* CsCl-type TiPt, at 9 GPa: EAM (force field) atomic volume 16 Å³/atom [experiment: TiPt (Pm-3m) at ambient pressure: volume 16.26 Å³/atom (diffraction)]
* F1 H1 Pb1 (F4̄3m, #216): PET-OMat-S (machine-learned potential) softest optical mode frequency at q = 0 (negative if unstable) 18.25 cm⁻¹
* alpha-Si3N4 (P31c): GFN1-xTB (tight binding) electron effective mass m* 0.88 mₑ [experiment: Si3N4 (amorphous): electron mass 0.5 m_e (film, approximate value)]
* YZn₅ intermetallic (P6/mmm, #191): DFT-PBE atomic volume 17 Å³/atom [experiment: volume 17.00 Å³/atom (diffraction)]